First-principles data

Within DFT-LDA, rhombohedral Ba₂As [R3̄m, #166] is found to have an atomic volume of 48 Å3/atom. Measurements on Ba2As (I4/mmm) find a volume of 38.07 Å³/atom (diffraction).
Re3Ru [Imm2] was studied in r2SCAN meta-GGA, where its crystallographic density D_x equals 19.07 g/cm^3, its energy above the convex hull of competing phases equals -23 meV per atom and its density of states at the Fermi level equals 0.66 per eV per atom.